Calculated properties

According to SCAN, Mg₂ZnO₃ (P3̄m1) (biaxially strained by +0.5% in the (112̄0) plane) has a hole conductivity effective mass (directional harmonic mean) of 1.114 m_e.

At the PET-OMAD-S (machine-learned potential) level, SnPbSTe (R3m) (remark: without LO-TO splitting) shows a highest phonon wavenumber at q = 0 (without LO–TO splitting) of 258 1/cm.

At the DFT (LDA) level, MoReP₂Cl₂ (P6̄m2) (at a pressure of 3 GPa) shows a density of states within about 0.2 eV of the Fermi energy of 0.792 states/eV per atom.

At the MACE-MPA-0+D3(BJ) (machine-learned potential) level, Ga3Al3As5Sb (Cm) (-1% biaxial strain in the (001) plane) shows an E_strained − E_unstrained of 2.293 meV/atom and an average of the two in-plane principal stresses (tension taken as positive) of -1.574 GPa.

At the DFT-PBE level, MgCd₂Zn₂O₅ (C2/m) (uniaxial strain ∥ [100]: -1.5%) shows a CBM effective mass of 0.16 m_e.

At the DFT-PBE level, ZrTi₃Si₄ (Cmc2₁) (biaxially strained by +1.5% in the (100) plane) shows a density of states within about 0.4 eV of the Fermi energy of 0.425 states/eV per atom, an E_strained − E_unstrained of 5.592 meV/atom and an average of the two in-plane principal stresses (tension taken as positive) of 3.699 GPa.

At the MACE-MPA-0+D3(BJ) (machine-learned potential) level, Ga₂PAs (P3m1) (under biaxial strain of +2.4% in the (0001) plane, other dimensions fixed) (remark: without LO-TO splitting) shows a highest phonon wavenumber at q = 0 (without LO–TO splitting) of 322 1/cm.

At the CHGNet 0.3.0 (machine-learned potential) level, Ni₂Cu₅ (C2/m) (biaxially strained by +2.4% in the (001) plane) shows an E_strained − E_unstrained of 4.897 meV/atom and an average of the two in-plane principal stresses (tension taken as positive) of 2.652 GPa.

According to DFT-r2SCAN, Al₂Sc₂InGa₂N₇ (Imm2) has an E_form of -0.94 eV/atom.

At the DFT-PBEsol level, ZrRuN₂ (R3̄m) shows a volume per atom of 10.4 Å3/atom.

According to AM05, W₂MoN₃ (P3m1) has an E_form of -0.36 eV/atom.

At the PBE+D3(BJ) level, zinc-blende SiC shows a volume per atom of 10.4 Å3/atom. Experimentally, SiC (F-43m) has a volume of 10.35 Å³/atom (diffraction).

According to DFT-r2SCAN, a two-dimensional structure of VMoTe₄ (remark: doubtful) has a workfunction of 4.94 eV.

At the SevenNet-0 (machine-learned potential) level, Ta₆O₁₃ (C2/m) (biaxially strained by +1.6% in the (001) plane) shows a volume per atom of 13.8 Å3/atom.

At the DFT-PBE level, GaAlN₂ (P3m1) (under biaxial strain of +1% in the (0001) plane, other dimensions fixed) shows a hole conductivity effective mass (directional harmonic mean) of 0.996 m_e.

At the PET-MAD-S 1.6 (machine-learned potential) level, Nb₅CN₄ (R3̄m) shows a bulk modulus B0 of 272 GPa.